Crystal	Symmetry	System	observed	Method	Remark	Result
CdGeO3	R-3c	-	CdGeO3 (C2/c): volume 12.98 Å³/atom (diffraction)	PBEsol+D3	-	volume 10.3 Å³ per atom
Eu2InBi5	I4/mmm	-	-	GGA-PBEsol	not the ground state	elastic constant C13 44.72 GPa; elastic constant C33 56.79 GPa; elastic constant C44 25.09 GPa; largest single-site spin moment (m_max) 6.807 Bohr magnetons; Poisson's ratio (Voigt–Reuss–Hill average) 0.359; speed of sound (longitudinal, polycrystalline) 2.616 km s⁻¹
CdGePAs	Cc	-	-	HSE	-	a-axis length 8.305 Å; length of lattice vector b 8.304 Å; c-axis length 6.873 Å; theoretical density 5.069 g/cc; ⟨dNN⟩ 2.420 Å
Ag6AlIn3	Cm	-	-	GGA-PBEsol	-	⟨dNN⟩ (In site, 12-fold coordination) 3.015 Å
Rb2LiCrI6	P-3m1	-2.25% biaxial strain in the (0001) plane, other dimensions held	-	GGA-PBEsol	-	⟨dNN⟩ 2.943 Å; minimum first-shell coordination distance d_min of Li 2.871 Å; maximum first-shell Li–neighbour separation r_max 2.871 Å
dimolybdenum nitride	P-31m	-	Mo2N (phase not stated): formation enthalpy -19.5 kcal/mol (298.15 K, combustion calorimetry)	GGA-PBEsol	-	ΔEf -0.42 eV/atom
Mg3BeN2O	P4/mmm	-	-	GGA-PBEsol	-	shear modulus (VRH average) 72.15 GPa; Young's modulus (Voigt–Reuss–Hill average) 182.8 GPa; elastic constant C11 284.5 GPa; elastic constant C12 26.43 GPa; elastic constant C13 59.65 GPa
CrIr3	Pm-3m	+0.75% [111] uniaxial strain	-	PET-OMat-S (machine-learned potential)	-	total energy per atom referenced to zero strain 1.430 meV/atom; uniaxial tensile stress (negative in compression) 4.371 GPa
CoPt7	Fm-3m	spins alternating (001) planes	-	GGA-PBEsol	-	density of states N(E) averaged over approximately EF ± 0.4 eV 1.458 states/eV per atom; largest single-site spin moment (m_max) 2.036 Bohr magnetons
FeNi9Li2	P4/mmm	same cell size and shape as FeNi9Cu2	-	GGA-PBEsol	-	net spin moment 0.61 μB per atom
KNa2AgO2	I4/mmm	-	-	MACE-MPA-0 (machine-learned potential)	-	ΔEf -1.08 eV/atom
Pb2Zn2SeTe3	P3m1	-	-	LDA	-	calculated minimum direct energy gap 0.476 eV
C4Te6	P21/c	at 8 GPa	-	SCAN+rVV10	-	volume 20.5 Å³ per atom
Y2CBrCl	Cm	R3m ordered phase	-	HSE06+D3	-	energy relative to the P1 ordering 1.508 meV/atom
Ta2SnS2Se4	P3m1	-	-	vdW-DF2	-	volume 25.8 Å³ per atom
MoSn3Te8	P3m1	-	-	LDA	doubtful	net spin moment 0.14 μB per atom
CsFe2Bi2	I4/mmm	-	-	PET-OMat-S (machine-learned potential)	-	compression modulus 38 GPa
K4NiP2	R-3m	-	-	PET-OMat-S (machine-learned potential)	not the ground state	shear modulus (VRH average) 8.18 GPa; Young's modulus (Voigt–Reuss–Hill average) 21.30 GPa; elastic constant C11 31.85 GPa; elastic constant C12 13.59 GPa; elastic constant C13 8.10 GPa; elastic constant C33 38.58 GPa
TlCrO2Cl2	Pmm2	alternating spin-up and spin-down (100) planes	-	HSE	-	net spin moment 0.00 μB per atom
HfTiSnS6	R-3	+2.25% [11-20] uniaxial strain	-	rev-vdW-DF2	-	volume 21.8 Å³ per atom
La4GeP2Se	P2/m	-	-	GGA-PBEsol	-	density of states N(E) averaged over approximately EF ± 0.4 eV 0.347 states/eV per atom
W2S3Te	-	2D sheet	-	HSE	doubtful	electron affinity 4.07 eV
Ga2SeS	R3m	under biaxial strain of -1% in the (0001) plane	-	r2SCAN+D4	-	electron effective mass 0.41 m_0
Hf2Ta6SiGe3	C2	-	-	GGA-PBEsol	-	reflectivity R(λ = 589 nm) 52.25 %; refractive index n (λ = 589 nm) 3.789; refractive index n (λ = 193 nm) 2.689; extinction coefficient k at 193 nm 2.530